First-principles data

crystal  symmetry  system  method  remark  result  expt.
ZrSiTe  P4/nmm  -  optB88-vdW  -  net magnetic moment 0.00 μB/atom  -
Pb3AuS4  I4/mmm  -  r²SCAN+rVV10  -  net magnetic moment 0.00 μB/atom  -
NbAgOF4  C2, monoclinic  -  r²SCAN+rVV10  -  calculated least direct gap 3.22 eV  -
K2Si4O9  P-3, trigonal  (0001) slab  r²SCAN+rVV10  -  ionization energy 5.41 eV  -
behoite (BeO2H2)  -  -  r²SCAN+rVV10  -  volume 7.3 Å³/atom  volume 7.36 Å³/atom (50 K, diffraction)
PbSnS3  Pnma  -  HSE06 hybrid DFT  -  calculated band gap 1.60 eV  band gap 1.05 eV (orthorhombic)
Mo2RuSe4  P-1, triclinic  -  r²SCAN+rVV10  -  density 6.81 g/cm³; energy above competing phases -14 meV/atom; cohesive energy 4.88 eV/atom  -
GaNaTe2  I-42d, tetragonal  -  HSE06 hybrid DFT  -  calculated band gap 2.32 eV  -
Cu2HgI4  P-42m  -  HSE06+D3  -  calculated band gap 1.57 eV  Cu2HgI4 (I-42m): band gap 1.96 eV (film, optical measurement)
Ca2HgBr6  Pnnm  -  rev-vdW-DF2  -  volume 31.6 Å³/atom  -
AlRuY2  Fm-3m, cubic  (210) slab  r2SCAN meta-GGA  -  work function 3.05 eV  -
FeCsF4  P4/mmm, tetragonal  -  r2SCAN meta-GGA  -  formation energy -2.83 eV/atom  -
Ni2HfSi2  I4/mmm, tetragonal  (103) slab  r2SCAN meta-GGA  on (103), with the saddle 0.03 eV below the gas  barrier to splitting gaseous H2 in r2SCAN 0.00 eV  -
Li-doped Cu2O (10^19 cm⁻³) grown at 630 °C with an anion share of 0.5  -  -  VASP (PBEsol with hybrid band edges)  -  log10 of the compensating charge per cm³ 17.96  -
KRb2CsF4  P4/mmm, tetragonal  -  BEEF-vdW  -  volume 25.3 Å³/atom  -
Nb2Ta2Pb3O13  Pmma, orthorhombic  -  r2SCAN meta-GGA  -  density 7.74 g/cm³; energy above competing phases 0 meV/atom; cohesive energy 6.28 eV/atom  -